DFT results

## La2AsN (P4/mmm)
PBE results
average volume per atom: 25 Å³/atom

## Cd3Zn3S5Se (Pmm2, No. 25)
PBEsol results
average volume per atom: 18 Å³/atom

## hcp Cd (P63/mmc), -2% biaxial strain in the (0001) plane
PBE results
average volume per atom: 22 Å³/atom
experiment: unstrained Cd (P63/mmc): volume = 21.59 Å³/atom (diffraction)

## WAg (Cmmm, No. 65)
PW91+SOC results
remark: doubtful: it relaxed to a cell whose proportions differ from the given one's by over 8%
average volume per atom: 17 Å³/atom

## TmNi4P2 (P42/mnm, No. 136)
PBE results
average volume per atom: 13 Å³/atom

## ordered Ge0.5Si0.5C (R3m, No. 160), +1% biaxial strain in the (11-20) plane
optB88-vdW results
average volume per atom: 12 Å³/atom

## GdScFe4 (F-43m, No. 216), at 6 GPa
MACE-MPA-0 (machine-learned potential) results
remark: not the ground state
average volume per atom: 15 Å³/atom

## WNi (P4/mmm, No. 123), -1.2% biaxial strain in the (001) plane
PET-OMat-S (machine-learned potential) results
average volume per atom: 13 Å³/atom

## rutile (TiO2), +2% uniaxial strain along [001]
LDA results
average volume per atom: 10 Å³/atom
experiment: unstrained TiO2 (P42/mnm): volume = 10.41 Å³/atom (diffraction)

## ordered AlP0.75As0.25 (Cm, No. 8)
GFN1-xTB (tight binding) results
average volume per atom: 21 Å³/atom

## LuZn3PAs2 (P-6m2, No. 187), +0.5% uniaxial strain along [0001]
LDA results
average volume per atom: 24 Å³/atom

## Sr2ZrNbO6 (P4/mmm, No. 123), at 4 GPa
PET-OMat-S (machine-learned potential) results
average volume per atom: 14 Å³/atom

## Li4AuF5 (R-3m)
PET-MAD-S 1.6 (machine-learned potential) results
average volume per atom: 9 Å³/atom

## rock-salt VN (Fm-3m, No. 225)
PBE results
average volume per atom: 9 Å³/atom
experiment: volume = 8.77 Å³/atom (diffraction)

## Ba2TiSnO6 (P4/mmm, No. 123)
PET-OMat-S (machine-learned potential) results
average volume per atom: 14 Å³/atom

## PbCd2SSe2 (P-3m1, No. 164), +3.6% biaxial strain in the (0001) plane
PET-MAD-S 1.6 (machine-learned potential) results
average volume per atom: 25 Å³/atom

## AuNiPdSn (P3m1)
PBEsol results
average volume per atom: 18 Å³/atom

## Ti2TaAlC2 (P63/mmc, No. 194), -1.2% biaxial strain in the (0001) plane
PET-OMat-S (machine-learned potential) results
average volume per atom: 13 Å³/atom

## LiAu (R-3m, No. 166)
PBE results
average volume per atom: 16 Å³/atom

## ordered Sc0.5In0.5N (R-3m, No. 166)
WC results
average volume per atom: 12 Å³/atom

## NbSiC2 (R3m, No. 160)
MACE-MPA-0 (machine-learned potential) results
average volume per atom: 13 Å³/atom

## Mg3ZnO4 (Imm2)
PBE results
average volume per atom: 11 Å³/atom

## AlBAs2 (R3m, No. 160)
PW91 results
average volume per atom: 19 Å³/atom

## L10 AuCu (P4/mmm), at 3 GPa
PBE results
average volume per atom: 15 Å³/atom
experiment: AuCu (P4/mmm) at ambient pressure: volume = 14.39 Å³/atom (diffraction)

## K2AgFeF6 (Fm-3m, No. 225)
PBEsol results
average volume per atom: 16 Å³/atom

## SbIn2Bi3 (P-6m2, No. 187), -1.5% biaxial strain in the (10-10) plane
PBE results
average volume per atom: 32 Å³/atom

## Sn5Si3 (Cm)
r2SCAN results
average volume per atom: 29 Å³/atom

## NiAuSn8 (C222, No. 21)
PBEsol results
average volume per atom: 24 Å³/atom

## Rb2Cr2O7 (C2/c, No. 15), +1.5% uniaxial strain along [010]
LDA results
average volume per atom: 16 Å³/atom
experiment: unstrained Rb2Cr2O7 (C2/c): volume = 17.69 Å³/atom (diffraction)

## β-Si3N4 (P63/m), started as P63/m
PBE results
average volume per atom: 11 Å³/atom
experiment: volume = 10.39 Å³/atom (200 K, diffraction)

## Ni2MnHg (Fm-3m, No. 225)
PBE results
average volume per atom: 14 Å³/atom

## Mn3Cu3ZnAl5 (P4mm, No. 99), -1.6% uniaxial strain along [100]
PET-OMat-S (machine-learned potential) results
average volume per atom: 13 Å³/atom